Calculated properties

Formula  Symmetry  Case  Theory  Remark  Result  experimental value
LaSnN  P4/nmm  -  MACE-MPA-0 (machine-learned potential)  without LO-TO splitting  maximum zone-center phonon frequency (no LO-TO splitting) 382 1/cm  -
InGa2AlSb4  Amm2  -  HSE  -  V/N 30.5 Å³ per atom  -
SrMn2P2  Fmmm  -  GGA-PBEsol  -  magnetic moment per atom 0.54 μ_B/atom  -
MgHgS2  I4_1/amd  -  r²SCAN  -  ρ 6.085 g cm⁻³; avg. NN distance rNN 2.630 angstrom; lattice parameter along the a axis 5.285 angstrom; unit cell dimension c 11.29 angstrom; mean distance d_avg of the 6 nearest atoms from the Hg site 2.775 angstrom  -
LiNbO3-type ZnTiO3  R3c  -4.5% uniaxial strain along [0001], other dimensions held  rigid-ion Morse (force field)  -  elastic strain energy 24.14 meV/atom; uniaxial stress σ (positive in tension) -17.46 GPa  -
Si-III  -  -  rSCAN  -  V/N 18.4 Å³ per atom  volume 18.26 Å³/atom (diffraction)
Na2RuBr6  R-3  -  rVV10  -  lowest zone-center optical phonon frequency (negative if imaginary) 35.73 1/cm  -
CuZnGa  P-62m  -  GGA-PBEsol  without LO-TO splitting  maximum zone-center phonon frequency (no LO-TO splitting) 215 1/cm  -
Mn4GaC  I422  -  MS-B86bl  not the ground state; doubtful  E_form 0.57 eV/atom  -
Sr2ScLaIr  P4/mmm  -  revTPSS  -  DOS near EF (about ±0.2 eV) 1.317 states/eV per atom  -
Cs3TlF4  R3m  -  r2SCAN-L  -  E_form -2.54 eV/atom  -
Rb2HgSnTe4  I-42m  -  GGA-PBEsol  -  calculated band gap 0.46 eV  -
GaAsSiS  P3m1  -  HLE16  -  mean clamped-ion dielectric constant 6.649; n∞ (orientational average) 2.579  -
Ag3H2F  I4/mmm  -  GGA-PBEsol  -  lowest zone-center optical phonon frequency (negative if imaginary) -336.4 1/cm  -
Fr3OBr  P63/mmc  -  r2SCAN+D3(BJ)-ATM  doubtful: it includes the strain energy of another functional's geometry  E_form -1.54 eV/atom  -
Ga2S2Te  I4_1md  -  r²SCAN  -  V/N 26.1 Å³ per atom  -
Al2PSb  I-42d  -  PET-OMAD-S+D3(BJ) (machine-learned potential)  -  E_form -0.25 eV/atom  -
Cs2HgClBr3  Immm  under biaxial strain of +0.5% in the (100) plane  DD-r2SCANH  -  calculated lowest direct bandgap 4.337 eV  -
AgCu2SiS4  I-42m  -  rev-vdW-DF2  -  DOS near EF (about ±0.2 eV) 0.759 states/eV per atom  -
HfZr3O8  Pmm2  -  MS0  -  V/N 20.9 Å³ per atom  -
OsSi4As4  P1  -  r2SCAN+SOC  -  calculated band gap 1.39 eV  -
L12 VPd3  -  +0.75% [111] uniaxial strain  GGA-PBEsol  not the ground state  V/N 14.2 Å³ per atom  unstrained VPd3 (I4/mmm): volume 14.34 Å³/atom (diffraction)
Ca2PdNiZn  Imm2  +3% biaxial strain in the (001) plane, other dimensions held  PET-OMat-S (machine-learned potential)  -  lowest zone-center optical phonon frequency (negative if imaginary) 88.09 1/cm  -
CuSiSO2  Pmc2_1  P = 2 GPa  r2SCAN+D3(BJ)  without LO-TO splitting  maximum zone-center phonon frequency (no LO-TO splitting) 971 1/cm  -